First-principles data

According to r2SCAN, Zn4AuCa2Si3 [P-4m2, no. 115] has a volume per atom of 18 A^3/atom.
At the r2SCAN level, Ru5TaZr4 [P4/mmm, no. 123] shows a volume per atom of 17 A^3/atom.
According to r2SCAN+U, Pu2Cs3Br9 [P-3m1, no. 164] has a volume per atom of 40 A^3/atom.
According to r2SCAN, AlCr5Ta6 [Immm, no. 71] has a volume per atom of 15 A^3/atom.
At the r2SCAN level, Y2GdAs3 [P-3m1, no. 164] shows a volume per atom of 25 A^3/atom.
At the r2SCAN+rVV10 level, C15H16N2 [P-1, no. 2] shows a volume per atom of 9 A^3/atom.
According to r2SCAN+rVV10, C15H13Cl4N3Zn [Imm2, no. 44] has a volume per atom of 12 A^3/atom. Measurements on it find a volume of 12.54 Å³/atom (293 K, diffraction).
According to r2SCAN, Fe12As5 [R32, no. 155] has a volume per atom of 13 A^3/atom. Experimentally, Fe12As5 (R3) has a volume of 12.74 Å³/atom (diffraction).